DFT results

La5GaSe4 (I4/m), (100)-oriented surface, 19.2 Å film; HSE06 (remark: doubtful: it includes the strain energy of another functional's geometry); surface energy per unit area 0.84 J/m2
TiPd2 (I4/mmm), palladium-site lead (PbPd), 1 in 18; r2SCAN; N(E) within ~0.4 eV of EF 0.511 states/eV per atom
PdCo2NiGe2 (P3m1), (11-20)-oriented surface, 4.0 Å film; HISS (remark: doubtful); vacuum work function 4.72 eV
Mg4Rh2SnGe (P-6m2); PBEsol; bulk modulus K 93 GPa
La3Rh2Pt7 (C2/m), neutral native rhodium interstitial (Rh_i), 36-atom cell; PBEsol; N(E) within ~0.4 eV of EF 0.674 states/eV per atom
PrAlGe (I41md); PBEsol; length of lattice vector a 4.188 angstrom; calculated density 6.160 g/cm³; average distance from each atom to its closest neighbor 2.693 angstrom; minimum distance between any two atoms 2.441 angstrom; vs experiment: a = 4.25, c = 14.623 Å (295 K, powder X-ray diffraction)
RuRh2NiAl4 (P4mm), (110)-oriented surface, 4.2 Å film; r2SCAN; surface energy per unit area 2.23 J/m2
Ba2Pb2Ta3NbO12 (I4mm); MACE-MPA-0 (machine-learned potential); formation energy from the elements -2.59 eV/atom
PtNi2Cu3 (P-6m2); PBEsol; bulk modulus K 207 GPa
tetradymite-type Sb2SeTe2, antimony-site manganese (MnSb), 1 in 14; HSE06+D3(BJ); net spin magnetization integrated over the cell 4 μ_B; highest spin magnetic moment among all atomic sites 4.502 μ_B
Sc6Se5S (C2/m), (010) surface, 11.4 Å film; r2SCAN; vacuum work function 2.98 eV
orthorhombic Cr2B, (010)-oriented surface, 5.5 Å film; PBEsol; calculated bandgap 0.00 eV; vs experiment: bulk Cr2B (Fddd): band gap 0 eV (a metal, no gap)